According to SevenNet-l3i5+D3(BJ) (machine-learned potential), hexagonal CdS has a volume of 25.3 Å³ per atom. Experimentally, CdS (P63mc) has a volume of 25.12 Å³/atom (diffraction). At the SevenNet-0+D3(BJ) (machine-learned potential) level, MgAl2H8 (magnesium aluminum hydride) in P-3m1 shows a volume of 11.6 Å³ per atom. According to DFT (PBE), Si has a volume of 20.4 Å³ per atom. In experiments on it, the volume is 20.02 Å³/atom (298 K, diffraction). At the DFT-LDA level, LiCd in Fd-3m shows a volume of 17.0 Å³ per atom. According to SevenNet-0 (machine-learned potential), intermetallic Hg3Li in P63/mmc has a volume of 23.0 Å³ per atom. At the DFT (PBE) level, TiC (titanium carbide) in P63/mmc shows a volume of 12.1 Å³ per atom. In experiments on TiC (Fm-3m), the volume is 10.13 Å³/atom (diffraction). At the PBE+D3(BJ) level, HfZrSe2Te2 in Pm shows a volume of 26.5 Å³ per atom. At the PET-OMAD-S (machine-learned potential) level, intermetallic Ti2MoAl in Fm-3m shows a volume of 15.4 Å³ per atom. At the DFT (PBEsol) level, ordered Sn0.25Ge0.75 in R3m shows a volume of 25.8 Å³ per atom. At the DFT (PBEsol) level, ordered Mg0.25Cd0.25Zn0.5O in I4/mmm shows a volume of 10.6 Å³ per atom. At the PET-OMat-S (machine-learned potential) level, Si3C5 in P-43m shows a volume of 9.3 Å³ per atom. According to DFT (PBE), Cr2Mo2FeCoB4 in P2/m has a volume of 9.6 Å³ per atom. According to MACE-MPA-0 (machine-learned potential), Lu4O3S3 in Pm has a volume of 18.4 Å³ per atom. At the DFT-LDA level, intermetallic Pt3Li3ZnSn in Pmm2 shows a volume of 14.4 Å³ per atom. At the DFT (PBEsol) level, Tl2Al2P2SbAs in Pm shows a volume of 26.2 Å³ per atom. At the non-SCC DFTB (tight binding) level, SiO2 in I41/amd shows a volume of 8.2 Å³ per atom. Experimentally, SiO2 (P3221) has a volume of 12.55 Å³/atom (diffraction). At the MACE-MPA-0 (machine-learned potential) level, intermetallic AgAu in P4/mmm shows a volume of 18.0 Å³ per atom. At the SevenNet-0+D3(BJ) (machine-learned potential) level, Cs2TiCl4Br2 in Imm2 shows a volume of 31.8 Å³ per atom. According to rSCAN, WZ AlAs has a volume of 22.9 Å³ per atom. In the lab, AlAs (F-43m) shows a volume of 22.67 Å³/atom (diffraction). According to DFT (PBEsol), Rb2SbCl6 in Fm-3m has a volume of 28.4 Å³ per atom. In experiments on it, the volume is 28.96 Å³/atom (293 K, diffraction). According to PET-OMat-S (machine-learned potential), intermetallic Nb2VSn in Ama2 has a volume of 17.9 Å³ per atom. According to PET-OMat-S (machine-learned potential), intermetallic CoFe in P-6m2 has a volume of 10.0 Å³ per atom. Measurements on CoFe (Pm-3m) find a volume of 11.66 Å³/atom (diffraction). According to SevenNet-l3i5 (machine-learned potential), Pd4S (palladium sulfide) in P-421c has a volume of 15.3 Å³ per atom. According to PET-MAD-S 1.6 (machine-learned potential), TiTaGe2Si2 in F222 has a volume of 14.9 Å³ per atom.